GW (G₀W₀@PBE) run on tetragonal YTaN₂F₂ in P4̄m2, tetragonal finished: theoretical smallest direct gap = 3.333 eV
PBE run on BaW6O18 in P6mm, +3% biaxial strain in the (0001) plane finished: density of states within about 0.4 eV of the Fermi level = 0.178 states/eV per atom
PBEsol run on HfZrSe4, sheet, -2.4% uniaxial strain in its plane, at right angles to a shortest lattice vector finished: electron affinity = 5.2 eV
PET-OMat-S (machine-learned potential) run on hexagonal Ti₆BSn₂ in P6̄2m, hexagonal (remark: without LO-TO splitting) finished: top optical phonon = 546 cm⁻¹
PBE run on monoclinic ordered Sn₀.₂Ge₀.₈Te in Cm, monoclinic, -1.2% biaxial strain in the (001) plane finished: mean electron mass = 0.22 electron masses
rVV10 run on tetragonal ordered Ge₀.₅Sn₀.₅O in P4mm, tetragonal finished: volume = 17 Å³ per atom
PBE run on tetragonal Ti₂Nb₂Co₅Ni in P4/mmm, tetragonal, +1.5% uniaxial strain along [110] finished: volume = 13 Å³ per atom
PBEsol run on SnSe2 in I4/m finished: energy of formation = -0.2 eV per atom [experiment: SnSe2 (P-3m1): formation enthalpy -121.34 kJ/mol, or -0.41919 eV/atom]
PBEsol run on trigonal ScInGaN₃ in P3m1, trigonal finished: energy of formation = -0.7 eV per atom
PBEsol run on trigonal ordered W₀.₅Mo₀.₅N in P3̄m1, trigonal finished: density of states within about 0.2 eV of the Fermi level = 0.434 states/eV per atom, mean Fermi velocity = 7.413 10⁵ m/s
PBE run on CsMgI3 in P63/mmc finished: volume = 44 Å³ per atom
PBEsol run on orthorhombic La₂IrSn₄ in Amm2, orthorhombic, +2% biaxial strain in the (010) plane finished: density of states within about 0.2 eV of the Fermi level = 0.543 states/eV per atom, energy relative to the unstrained cell = 7.174 meV/atom, mean in-plane stress, positive in tension = 2.317 GPa
LAK run on cubic TcN in Pm3̄m, cubic, at 6 GPa finished: theoretical band gap = 0.0 eV
PBE run on Ta3Ag in Pm-3m finished: lowest optical phonon at the zone centre (negative if imaginary) = 111.0 cm⁻¹
LDA run on VPtSi in F-43m finished: net moment = 0.3 μB per atom
PBE run on Al6PAs3Sb2 in Cm, at 2 GPa finished: volume = 24 Å³ per atom
rev-vdW-DF2 run on h-BN in P6₃/mmc, hexagonal, -0.8% uniaxial strain along [1-100] finished: energy relative to the unstrained cell = 1.574 meV/atom, uniaxial stress, positive in tension = -6.803 GPa
r²SCAN run on monoclinic TlMn₆VO₁₂ in C2/m, monoclinic finished: net moment = 1.1 μB per atom
PET-MAD-S 1.6 (machine-learned potential) run on Sn4Se4TeS3, sheet finished: energy of formation = -0.4 eV per atom
MS2 run on Bi₂SeTe₂, 2D form finished: ionization potential = 5.5 eV
MACE-MPA-0 (machine-learned potential) run on monoclinic ordered Li₂Mg₀.₅Cd₀.₅O₂ in C2/m, monoclinic finished: lowest optical phonon at the zone centre (negative if imaginary) = 74.16 cm⁻¹
LDA run on rhombohedral ordered PtGe₀.₂₅Si₀.₇₅ in R3m, rhombohedral finished: energy of formation = -0.5 eV per atom
PBE run on rhombohedral perovskite KNbO₃ finished: energy of formation = -2.6 eV per atom [experiment: KNbO3 (orthorhombic perovskite, Amm2): formation enthalpy -1336 kJ/mol (powder, 298 K, oxide melt solution calorimetry with thermochemical cycle)]
PBEsol run on rhombohedral ZnInPS in R3m, rhombohedral finished: mean electron mass = 0.11 electron masses
PBEsol run on monoclinic Li₄Mg in C2/m, monoclinic, -1.5% biaxial strain in the (001) plane finished: density of states within about 0.2 eV of the Fermi level = 0.498 states/eV per atom, energy relative to the unstrained cell = 1.376 meV/atom, mean in-plane stress, positive in tension = -0.503 GPa
LDA run on WMn in Cmmm, +1.12% shear strain between [100] and [001] finished: density of states at the Fermi level = 0.913 states/eV per atom, mean Fermi velocity = 4.432 10⁵ m/s, spin polarisation near the Fermi level = 38.07 %, largest spin moment on one atom = 1.283 μB, energy relative to the unstrained cell = 0.763 meV/atom, shear stress = 1.671 GPa
PBEsol run on rhombohedral Mg₄SnSeTe₄ in R3m, rhombohedral finished: density = 5.170 g/cm³, mean distance to the nearest neighbour = 2.918 Å, lattice constant a = 4.182 Å, lattice constant c = 51.24 Å, mean distance from the Mg site to its 6 nearest neighbours = 2.935 Å
r²SCAN run on AlCu in P-1, -1% uniaxial strain along [001] finished: longest distance from Al to its first shell of neighbours = 3.056 Å, mean transverse strain = 0.262 %
r²SCAN run on ordered WS₀.₅Se₁.₅, 2D form, +2% uniaxial strain in its plane, at right angles to a shortest lattice vector finished: lattice constant a = 3.269 Å, lattice constant b = 5.794 Å, mean distance to the nearest neighbour = 2.476 Å, height between the outermost atoms = 3.360 Å, shortest distance from S to its first shell of neighbours = 2.416 Å, longest distance from S to its first shell of neighbours = 2.423 Å
AM05+U run on tetragonal ordered Hf₀.₂₅Zr₀.₅Ti₀.₂₅O₂ in I4̄, tetragonal finished: theoretical band gap = 3.8 eV
PBE+D3(BJ) run on orthorhombic ordered ZnSe₀.₆Te₀.₄ in Imm2, orthorhombic, +1% uniaxial strain along [001] finished: hole mass (harmonic mean over directions) = 0.385 m_e, energy relative to the unstrained cell = 0.331 meV/atom, uniaxial stress, positive in tension = 0.419 GPa
HSE06@PBE run on HfSn2S5Se, sheet, -0.75% biaxial strain in its plane (remark: doubtful) finished: ionization potential = 6.8 eV